We ran GW (G₀W₀@PBE) on rock-salt RbH and found that its computed band gap is 5.22 eV. As measured, it has a band gap of 4.91 eV (powder, optical transmission).
When rhombohedral ScGaN<sub>2</sub> (R-3m, No. 166) ((0001)-plane biaxial strain: +1%) is calculated with RPBE, the computed band gap is 1.51 eV.
We ran r²SCAN on ZrWN (P3m1) (on the lattice of ZrWC) and found that its computed band gap is 0.00 eV.
We ran PBEsol on orthorhombic HfNbB<sub>4</sub> (Pmmm, No. 47) and found that its bulk modulus K is 284 GPa.
When cubic KNa<sub>2</sub>Sb (Fm-3m, No. 225) (external pressure of 1.5 GPa) is calculated with PET-MAD-S 1.6 (machine-learned potential), the average lattice thermal conductivity at 300 K is 2.489 W/(m K) and the average lattice thermal conductivity of the isotopically pure crystal at 300 K is 2.495 W/(m K).
We ran SevenNet-l3i5 (machine-learned potential) on HfMoN2 (P-6m2) (remark: without LO-TO splitting) and found that its maximum zone-center phonon frequency (no LO-TO splitting) is 695 cm^-1.
When B2AsSb (P-4m2) (at 12 GPa) is calculated with PBEsol, the volume change is -8.033 %.
We ran EAM (force field) on cubic Au<sub>3</sub>Pb (Pm-3m, No. 221) and found that its lowest q = 0 optical phonon frequency ν<sub>opt</sub> (minus sign if imaginary) is 29.00 cm^-1.
We ran PBEsol on NbRuSi (F-43m) and found that its E<sub>f</sub> is -0.33 eV atom⁻¹.
We ran PBE on cubic CoB (Pm-3m, No. 221) and found that its mean atomic volume is 7.6 Å³/atom. Experimentally, CoB (Pnma) has a volume of 7.86 Å³/atom (diffraction).
When trigonal SrCd<sub>2</sub>As<sub>2</sub> (P-3m1, No. 164) is calculated with PBEsol, the computed band gap is 0.19 eV.
We ran LDA on rhombohedral KLaS<sub>2</sub> (R-3m, No. 166) and found that its hole conductivity effective mass (directional harmonic mean) is 0.748 m_0.
When tetragonal NiCu<sub>2</sub>Zn (P4/mmm, No. 123) is calculated with PET-OMAD-S (machine-learned potential) (remark: without LO-TO splitting), the maximum zone-center phonon frequency (no LO-TO splitting) is 259 cm^-1.
We ran PBE on rock-salt CsF (Fm-3m, No. 225) and found that its bulk modulus K is 21 GPa. In the lab, it shows a bulk modulus of 25 GPa.
When tetragonal Ni<sub>2</sub>B (I4/mcm, No. 140) is calculated with PBEsol, the room-temperature resistivity is 8.2 micro-ohm cm. As measured, it has a resistivity of 14 μΩ cm (298 K).
When tetragonal AgPt (P4/mmm, No. 123) is calculated with PBEsol, the bulk modulus K is 191 GPa.
We ran LDA (VWN) on hcp Re and found that its N(E) within ~0.2 eV of E<sub>F</sub> is 0.854 states/eV per atom and its average electron speed at the Fermi level is 5.595 10⁵ m/s.
We ran PBE on zinc-blende SiC (-3% [001] uniaxial strain) and found that its computed lowest direct band-gap energy E<sub>dir</sub> is 4.508 eV. As measured, unstrained SiC (3C, F-43m) has a smallest direct gap of 5.8 eV (X5v-X1c critical point transition, assigned with band calculation, reflectivity).
We ran PBEsol on β-Pt<sub>2</sub>Si and found that its lowest q = 0 optical phonon frequency ν<sub>opt</sub> (minus sign if imaginary) is 47.01 cm^-1.
When rhombohedral GaAlN<sub>2</sub> (R-3m, No. 166) is calculated with LDA, the mean atomic volume is 8.7 Å³/atom.
When In (I4/mmm) is calculated with r²SCAN, the mean atomic volume is 26.3 Å³/atom. When it is measured, the volume is 26.14 Å³/atom (diffraction).
We ran r²SCAN on tetragonal BeSO<sub>4</sub> (I-4, No. 82) and found that its stiffness matrix element C33 is 102.2 GPa, its stiffness matrix element C44 is 38.40 GPa, its Poisson's ratio (Hill) is 0.121, its polycrystalline longitudinal sound velocity is 5.817 km/s, its speed of sound (shear waves, polycrystal) is 3.819 km/s and its θ<sub>D</sub> from elastic constants is 549.8 K.
We ran LDA on thortveitite (Sc<sub>2</sub>Si<sub>2</sub>O<sub>7</sub>) and found that its E<sub>f</sub> is -3.50 eV atom⁻¹.
We ran LDA on InScN2 (P-4m2) and found that its E<sub>f</sub> is -1.09 eV atom⁻¹.